## CSiO<sub>4</sub> (P2<sub>1</sub>)
LDA results
CBM effective mass: 0.59 m_0

## Ag (Fm-3m)
PBEsol results
mean density of states in a window of roughly ±0.2 eV centred on E<sub>F</sub>: 0.263 states/eV per atom
mean Fermi velocity ⟨v<sub>F</sub>⟩: 14.16 10⁵ m/s
isotropic shear modulus μ (Hill approximation): 34.57 GPa
aggregate Young's modulus Y (VRH): 94.62 GPa
C12: 107.9 GPa
C44: 52.84 GPa
measured: shear modulus = 29 GPa (polycrystal, cast block, average over directions, torsion), Young's modulus = 82.7 GPa (fcc), C12 = 91.8 GPa, C44 = 46 GPa (fcc, single crystal)

## CdZnS2 (P63mc), +2% biaxial strain in the (10-10) plane
PBEsol results
reciprocal of the direction-averaged inverse hole effective mass: 0.370 m_0
strain energy E<sub>s</sub>: 5.449 meV atom⁻¹
average in-plane stress (tensile positive): 2.121 GPa

## Ba2AlTaO6 (Fm-3m), started as R-3
PBEsol results
B<sub>0</sub>: 176 GPa

## AsGaN<sub>2</sub> (P3m1), with the lattice vectors of InGaN<sub>2</sub>
PBEsol results
mean density of states in a window of roughly ±0.2 eV centred on E<sub>F</sub>: 0.157 states/eV per atom
mean Fermi velocity ⟨v<sub>F</sub>⟩: 5.437 10⁵ m/s

## Ti2Si4C5 (R-3m)
rev-vdW-DF2 results
remark: doubtful: it includes the strain energy of another functional's geometry
formation enthalpy: -0.2 eV per atom

## Pb2BiTaO6 (P4/mmm), on the lattice of Ba2BiTaO6
LDA results
average distance from each atom to its closest neighbor: 2.234 angstrom
average nearest-neighbor distance at the 12-coordinate Pb site: 3.008 angstrom

## GaNbC<sub>2</sub> (P6<sub>3</sub>mc)
PET-OMAD-S (machine-learned potential) results
B<sub>0</sub>: 160 GPa